Computed values

r2SCAN+rVV10 run on Li₅Ba₃Ga intermetallic (P6̄2m) finished: net magnetization = 0.0 Bohr magnetons per atom
DFT-r2SCAN run on Ba2AgTeO6 (I4/mmm) finished: maximum on-site magnetic moment = 0.37 μ_B, magnetization = 0.00 T, energy of the lowest non-ferromagnetic order relative to the ferromagnetic state = -19.8 meV per magnetic atom
DFT-r2SCAN run on zeta-V₄C₃ finished: mass per unit volume = 5.85 g/cm^3, cohesive energy (E_coh) = 6.51 eV/atom, DOS at E_F = 0.422 per eV per atom
DFT-r2SCAN run on potassium palladium oxide (K₃PdO₂) (C2/m) finished: volume per atom = 22 Å^3/atom
DFT-r2SCAN run on hafnium platinum carbide (Hf₃PtC) (P4/mmm) finished: formation energy from the elements = -0.8 eV/atom
DFT-r2SCAN run on sodium silver selenide (NaAgSe) (F4̄3m) finished: volume per atom = 23 Å^3/atom
DFT-PBE run on rubidium sodium oxide (RbNaO) (P4/nmm) finished: mass per unit volume = 3.66 g/cm^3, energy relative to competing phases = 10 meV atom⁻¹, cohesive energy (E_coh) = 2.70 eV/atom
r2SCAN+U run on Co2OF3 (P21) finished: net magnetization = 0.0 Bohr magnetons per atom
r2SCAN+U run on NiGeO3 (R3c) finished: net magnetization = 0.0 Bohr magnetons per atom
r2SCAN+U run on Cu5Fe2Cr3O10 (C2/m) finished: net magnetization = 0.0 Bohr magnetons per atom
r2SCAN+rVV10 (on a learned potential's structures, which DFT didn't relax again where its forces were small, with any size correction from that potential's own relaxations) run on potassium aurate (KAuO₂) (Immm), ion: K, by: vacancy, directions: 1 finished: diffusion barrier of potassium vacancies along the easiest route = 0.30 eV
r2SCAN+U run on strontium molybdenum fluoride (SrMoF₆) (Fm3̄m) finished: mass per unit volume = 2.95 g/cm^3, energy relative to competing phases = -5 meV atom⁻¹
r2SCAN+rVV10 run on Sr₂Eu₂P₂O (I4/mmm) finished: formation energy from the elements = -1.9 eV/atom
r2SCANh run on lithium magnesium sulfide (Li₂MgS₂) (R3m) finished: volume per atom = 19 Å^3/atom
DFT-PBE run on silicon (Si) finished: volume per atom = 20 Å^3/atom; vs lab value: volume 20.02 Å³/atom (298 K, diffraction)
r2SCAN+rVV10 run on U2AsP (C2/c) finished: mass per unit volume = 10.20 g/cm^3, energy relative to competing phases = 14 meV atom⁻¹, cohesive energy (E_coh) = 5.86 eV/atom, DOS at E_F = 0.34 per eV per atom
r2SCAN+D3 run on HgIF (P4/nmm) finished: computed bandgap = 0.1 eV
r2SCAN+rVV10 run on Li₅BO₄ (Pmmn) finished: volume per atom = 8 Å^3/atom
DFT-r2SCAN run on RbAgC2 (P42/mmc) finished: net magnetization = 0.0 Bohr magnetons per atom
DFT-r2SCAN run on KNaB₂S₄ (P1̄) finished: volume per atom = 21 Å^3/atom
DFT-PBE run on Li2SrCa2 (P42/mnm) finished: net magnetization = 0.0 Bohr magnetons per atom
DFT-PBEsol run on Th3NbInSn4 (Cmcm) finished: isochoric thermal pressure coefficient γ_V at 300 K calculated with PBEsol = 2.57 MPa/K
r2SCAN+rVV10 run on potassium copper scandium selenide (KCuScSe₃) (Cmcm) finished: net magnetization = 0.0 Bohr magnetons per atom
r2SCAN+rVV10 run on CdZnCl4 (Imma) finished: net magnetization = 0.0 Bohr magnetons per atom
r2SCAN+D4 run on (C₂H₃NCl₂)(C₃N₃Cl₃)(Cl₂) (P1) finished: mass per unit volume = 1.77 g/cm^3
DFT-r2SCAN run on rubidium lead lutetium telluride (RbPbLu₄Te₄) (P3̄m1) finished: formation energy from the elements = -1.2 eV/atom
DFT-PBE run on zinc nickel oxide (Zn₂NiO₄) (Imma) finished: formation energy from the elements = -1.1 eV/atom
r2SCAN+U run on chromium vanadium oxide (CrV₄O₅) (C2/m) finished: formation energy from the elements = -2.0 eV/atom
DFT-r2SCAN run on UNiOs intermetallic (Imma), (101) surface plane finished: surface energy = 2.2 J/m2
DFT-r2SCAN run on YAuSb (P63/mmc) finished: formation energy from the elements = -1.0 eV/atom
DFT-r2SCAN run on Ba5Sb3As (P63/mcm) finished: volume per atom = 40 Å^3/atom
DFT-r2SCAN run on UN (P63/mmc), no spin finished: formation energy from the elements = -1.0 eV/atom; vs lab value: UN (Fm-3m): formation enthalpy -294.6 kJ/mol (298 K)